Computed values

Within DFT-PBEsol, cubic SnPd2Tm in Fm-3m, #225 is found to have a volume of 18.5 A^3/atom. In the lab, it shows a volume of 19.14 Å³/atom (diffraction).
trigonal AlBN2 in P3m1, #156 was studied in DFT (LDA), where its volume equals 8.0 A^3/atom.
Within DFT-PBEsol, TaW2Mo in P4mm is found to have a volume of 16.0 A^3/atom.
Within DFT-r2SCAN, monoclinic AlGa3InSb5 in Cm, #8 is found to have a volume of 30.2 A^3/atom.
rhombohedral AlCuF6 in R-3, #148 was studied in DFT-r2SCAN, where its volume equals 10.6 A^3/atom.
Within DFT-PBEsol, tetragonal WVC2 in P4/mmm, #123 is found to have a volume of 9.6 A^3/atom.
BaAg2SnS3Te in P1 was studied in DFT-PBEsol, where its volume equals 26.3 A^3/atom.
Within DFT-HSE06, orthorhombic SrBa2S3 in Immm, #71 is found to have a volume of 31.1 A^3/atom.
Within DFT-r2SCAN, orthorhombic Zr7HfN8O4 in Imm2, #44 is found to have a volume of 17.7 A^3/atom.
Ga4P3Bi in P-43m was studied in DFT-HSE06, where its volume equals 22.9 A^3/atom.
Within DFT-r2SCAN, tetragonal VGa2PO8 in P-4, #81 is found to have a volume of 16.6 A^3/atom.
triclinic Zn2Ba4AsP3 in P1, #1 was studied in SevenNet-0 (machine-learned potential), where its volume equals 31.6 A^3/atom.
Within PET-OMat-S (machine-learned potential), tetragonal Au4NiY5 in P4/mmm, #123 is found to have a volume of 22.6 A^3/atom.
Within PET-OMAD-S (machine-learned potential), Na2CuCaYS4 in P-42m is found to have a volume of 24.6 A^3/atom.
tetragonal Zr5Se4 in I4/m, #87 was studied in DFT-r2SCAN, where its volume equals 22.2 A^3/atom.
TiSiSb in P4/nmm was studied in DFT-PBEsol, where its volume equals 17.5 A^3/atom.
Within DFT-PBEsol, monoclinic AgPd6Mn2 in C2/m, #12 (remark: not the ground state) is found to have a volume of 14.7 A^3/atom.
Within DFT-PBEsol, orthorhombic Sr2SiO4 in Fddd, #70 is found to have a volume of 14.9 A^3/atom.
Within DFT-PBEsol, triclinic Ga2Cu3Au6 in P-1, #2 is found to have a volume of 15.3 A^3/atom.
triclinic SnGeTe3S in P1, #1 was studied in PBEsol+D3, where its volume equals 30.5 A^3/atom.
trigonal SnPb2STe2 in P3m1, #156 was studied in r²SCAN+rVV10+SOC, where its volume equals 30.5 A^3/atom.
Within SevenNet-l3i5 (machine-learned potential), monoclinic RuYO4 in P21/c, #14 is found to have a volume of 12.4 A^3/atom.
Li4BaBiSb in P2/m was studied in PET-OMAD-S+D3(BJ) (machine-learned potential), where its volume equals 22.9 A^3/atom.
Within rev-vdW-DF2, hexagonal GaInS2 in P63mc, #186 is found to have a volume of 24.2 A^3/atom.